## ordered HfS2Br1.5Cl0.5 [P1]
DFT (LDA) results
conduction-band effective mass: 2.18 mₑ

## InAl2P2N [Imm2]
PET-OMat-S+D3(BJ) (machine-learned potential) results
frequency of the lowest Γ-point optical mode (negative values denote imaginary frequencies): 120.0 cm^-1
mean phonon thermal conductivity κ_ph at a temperature of 300 K: 25.44 W m-1 K-1
average lattice thermal conductivity of the isotopically pure crystal at 300 K: 25.51 W m-1 K-1

## CoPt2Ni [P2/m], (001) in-plane biaxial strain of +2.4%
EAM (force field) results
frequency of the lowest Γ-point optical mode (negative values denote imaginary frequencies): 77.32 cm^-1

## germanium disulphide [I-42d]
hybrid DFT (HSE06) results
theoretical smallest valence-to-conduction band gap at the same k-point: 3.881 eV

## MoRu4Al3 [P4/mmm]
hybrid DFT (HSE06) results
frequency of the lowest Γ-point optical mode (negative values denote imaginary frequencies): 165.5 cm^-1

## tricalcium dinitride [P-3m1], (10-10) in-plane biaxial strain of +2.4%
SOGGA results
remark: without LO-TO splitting
highest Γ-point phonon frequency: 417 cm^-1

## SrCd5O6 [C2/m]
DFT-PBEsol results
remark: doubtful
m_h* (harmonic average over directions): 0.927 mₑ

## aluminum orthoarsenate [Cmmm]
PET-OMat-S+D3(BJ) (machine-learned potential) results
volume: 9.2 Å³ per atom
measured: AlAsO4 (P3121): volume = 13.61 Å³/atom (173 K, diffraction)

## LaPdZnGe2 [I-4m2], (110) in-plane biaxial strain of +1%
hybrid DFT (HSE06) results
remark: without LO-TO splitting
highest Γ-point phonon frequency: 224 cm^-1

## ordered In0.8Ga0.2P0.8Sb0.2 [Imm2], at a pressure of 4.5 GPa
hybrid DFT (HSE06) results
first-shell Sb bond distance (max.): 2.704 Å
volume change: -5.831 %

## TiV2CN2 [P-3m1]
PET-OMAD-S (machine-learned potential) results
frequency of the lowest Γ-point optical mode (negative values denote imaginary frequencies): 144.8 cm^-1

## ZnCd2Te3 [Cmc2_1]
LAK results
remark: doubtful: it includes the strain energy of another functional's geometry
E_form: -0.60 eV per atom

## Ag2HgSnS2TeSe [P1]
LAK results
remark: doubtful: it includes the strain energy of another functional's geometry
E_form: -0.27 eV per atom

## ZrSn2Se4Te2 [P3m1]
HSE06+D3(BJ) results
DOS near E_F (about ±0.2 eV): 0.086 states/eV per atom

## Ti2AgAl3 [Cmmm], (010) in-plane biaxial strain of +1.5%
HSE12 results
theoretical bandgap energy: 0.00 eV

## Ti2N2Se [P-3m1]
LAK results
remark: doubtful: it includes the strain energy of another functional's geometry
E_form: -1.40 eV per atom

## ZrVCu2Ge4 [P4mm], lattice fixed to that of NbVCu2Ge4
OFR2 results
DOS near E_F (about ±0.2 eV): 0.250 states/eV per atom

## CuAgB2S4 [I-4], (100) in-plane biaxial strain of +2.4%
DFT (LDA) results
frequency of the lowest Γ-point optical mode (negative values denote imaginary frequencies): 68.91 cm^-1

## TaNb2N3 [P4/mmm]
hybrid DFT (HSE06) results
remark: doubtful: the cell and its end members may not have kept one structure
energy of mixing ΔE_mix (reference states: NbN and TaN, both in space group Pm-3m): -8.546 meV atom⁻¹

## ZrCoNiSi2 [I-4m2], uniaxial strain ∥ [001]: -1%
DFT-PBEsol results
frequency of the lowest Γ-point optical mode (negative values denote imaginary frequencies): 172.6 cm^-1

## LaYCo2Ge2Si4 [Amm2]
SevenNet-l3i5 (machine-learned potential) results
bulk elastic modulus: 114 GPa

## RuNiMgGa [F-43m]
HISS results
remark: without LO-TO splitting
highest Γ-point phonon frequency: 347 cm^-1

## ordered Cu2ZnSnSe3.5S0.5 [P1], at a pressure of 1.5 GPa
DFT-PBEsol results
frequency of the lowest Γ-point optical mode (negative values denote imaginary frequencies): 36.96 cm^-1

## HfAuZn2 [F-43m]
hybrid DFT (HSE06) results
E_form: -0.29 eV per atom

## Ba2LiAgP2 [C2/m]
hybrid DFT (HSE06) results
theoretical bandgap energy: 1.20 eV

## calcium ferrite-type strontium scandate
DFT (r2SCAN) results
theoretical smallest valence-to-conduction band gap at the same k-point: 4.013 eV

## InAsS4 [I-4]
optB88-vdW results
conduction-band effective mass: 0.91 mₑ

## Sc2TiZn3 [Cmmm]
HSE03 results
theoretical bandgap energy: 0.00 eV

## NbVMo2Se8 [Pmm2]
HSE06+D3(BJ) results
volume: 19.2 Å³ per atom

## Li2CdI4 [C2/m]
MS2 results
remark: doubtful: it includes the strain energy of another functional's geometry
E_form: -1.07 eV per atom

## Ba2RuCdO6 [C2/m]
PBEsol+SOC results
DOS near E_F (about ±0.4 eV): 0.407 states/eV per atom
maximum atom-resolved spin moment: 1.219 Bohr magnetons
maximum absolute site-resolved orbital moment m_orb: 0.080 Bohr magnetons

## InNiSn [P4/nmm]
DFT (LDA) results
remark: doubtful: it includes the strain energy of another functional's geometry
E_form: -0.11 eV per atom